Computed values

According to GW (G0W0 from PBE), BeZnS2 (P3m1, No. 156) (ε_biax = -1.5% in the (0001) plane) has a theoretical Eg of 4.26 eV.
According to DFT-PBEsol, ScInGa2O6 (P-3m1, No. 164) (ε_biax = -1% in the (10-10) plane) has a static k value of 17.9.
According to EAM (force field), AgCoAl (R3m, No. 160) (remark: doubtful: it relaxed to a cell whose proportions differ from the given one's by over 8%) has a frequency of the lowest Γ-point optical mode (negative values denote imaginary frequencies) of 87.51 cm-1.
According to DFT-PBEsol, zinc-blende InP (F-43m) has an average volume per atom of 25.3 Å³ per atom. When it is measured, the volume is 25.27 Å³/atom (diffraction).
At the DFT-PBEsol level, thortveitite-type In2Ge2O7 (under uniaxial strain of +1% in the [001] direction) shows a strain energy of 0.546 meV per atom and a longitudinal stress in uniaxial tension (+) or compression (−) of 1.339 GPa.
At the PBE+D3(BJ) level, ZrCl4 (P2/c, No. 13) (under uniaxial strain of -1.2% in the [100] direction) shows a strain energy of 0.262 meV per atom and a longitudinal stress in uniaxial tension (+) or compression (−) of -0.172 GPa.
At the WC level, a free-standing 2D crystal of GeS shows a theoretical direct band gap of 1.883 eV.
At the DFT (LDA) level, PdTe2 (Pa-3, No. 205) shows an average volume per atom of 23.5 Å³ per atom. Measurements on PdTe2 (P-3m1) find a volume of 23.90 Å³/atom (113 K, diffraction).
According to DFT-PBE, AgInPCl (P3m1, No. 156) (ε_biax = +1.5% in the (10-10) plane) (remark: without LO-TO splitting) has a top zone-centre optical mode of 313 cm-1.
At the rigid-ion Morse (force field) level, MgCoO2 (P3m1, No. 156) (remark: not the ground state) shows a frequency of the lowest Γ-point optical mode (negative values denote imaginary frequencies) of 49.79 cm-1.
At the PBE+U level, ordered PbHf0.5Ti0.5O3 (Amm2, No. 38) shows an average volume per atom of 13.8 Å³ per atom.
At the DFT (LDA) level, ordered Ga0.5Al0.5As (P3m1, No. 156) (remark: without LO-TO splitting) shows a top zone-centre optical mode of 361 cm-1.
According to DFT-r2SCAN, HfTa2C3 (Immm) has a theoretical Eg of 0.00 eV.
According to DFT-PBEsol, BaSrTi2O6 (Cm) (+4.5% biaxial strain in the (001) plane) has a maximum distance from O to its first-shell neighbors of 2.287 Å and an ε⊥ (normal to the (001) plane) of -3.114 %.
At the DFT (LDA) level, Ba2ScGaO4F2 (I4/mmm) (-1% biaxial strain in the (110) plane) (remark: doubtful) shows a hole effective mass (harmonic mean over directions) of 1.081 m₀.
According to EAM (force field), FePtNi2 (Pmmm, No. 47) (ε_biax = +1.2% in the (001) plane) has an average volume per atom of 11.7 Å³ per atom.
According to PBE+D3(BJ), NbSSe (P-6m2, No. 187) (under uniaxial strain of +1% in the [1-100] direction) has an average volume per atom of 20.0 Å³ per atom.
At the PET-OMAD-S (machine-learned potential) level, NbVN2 (P3m1, No. 156) (ε_biax = -0.5% in the (0001) plane) shows an average volume per atom of 9.5 Å³ per atom.
At the DFT-r2SCAN level, Zr2Cd (I4/mmm, No. 139) (using the Zr2Ag cell parameters) shows a theoretical Eg of 0.00 eV.
At the DFT-PBEsol level, a free-standing 2D crystal of ordered MoS1.5Se0.5 (remark: doubtful) shows an ionization energy of 5.57 eV.
At the DFT-PBE level, Cu2CdSnO4 (P4mm) shows a mean density of states in a window of roughly ±0.2 eV centred on EF of 0.289 states/eV per atom, an electron spin polarization in an energy window around EF of -9.46 % and a maximum atom-resolved spin moment of 0.120 μB.
At the DFT-PBE level, KScZr2O6 (Pmm2, No. 25) (under 12 GPa pressure) shows a theoretical Eg of 3.68 eV.
At the SevenNet-0+D3(BJ) (machine-learned potential) level, ScIn3O6 (R3) shows a frequency of the lowest Γ-point optical mode (negative values denote imaginary frequencies) of 124.8 cm-1.
At the DFT-PBEsol level, HfSn3O8 (P-42m, No. 111) (under 4 GPa pressure) shows an average volume per atom of 11.0 Å³ per atom.